DFT-r2SCAN gives triclinic Hg2NaF7 (P1) a D_calc of 6.61 g/cc, a ΔE vs. competing phases of 15 meV atom⁻¹, a cohesion energy of 2.43 eV/atom and a N(EF) of 0.33 per eV per atom.
r2SCAN+rVV10 predicts that Cs2NaCuCl6 (Fm-3m) has a volume per atom of 26.5 A^3/atom.
DFT-r2SCAN predicts that trigonal Al2Be2Li3F13 (P312) has a D_calc of 2.54 g/cc, a ΔE vs. competing phases of 68 meV atom⁻¹ and a cohesion energy of 5.04 eV/atom.
r2SCAN+rVV10 gives rhombohedral Ba2SeI2 (R-3m) a D_calc of 4.56 g/cc, a ΔE vs. competing phases of 81 meV atom⁻¹ and a cohesion energy of 4.15 eV/atom.
DFT-PBE predicts that orthorhombic PdCd2I6 (F222) has a net spin moment of 0.00 Bohr magnetons per atom.
DFT-r2SCAN predicts that cubic BeRh6HfSc (F-43m) has a net spin moment of 0.00 Bohr magnetons per atom.
r2SCAN+D4 gives Sb2Te3 (Cmcm) a volume per atom of 31.4 A^3/atom. As measured, Sb2Te3 (R-3m) has a volume of 31.24 Å³/atom (diffraction).
DFT-r2SCAN gives cubic In7Ni3 (Im-3m) a volume per atom of 19.4 A^3/atom.